Benchmark for C12H22O6Zn (P-1)

Volume: calculated: r2SCAN+rVV10 8.57 Å³/atom | experiment: 9.13 Å³/atom (100 K, diffraction)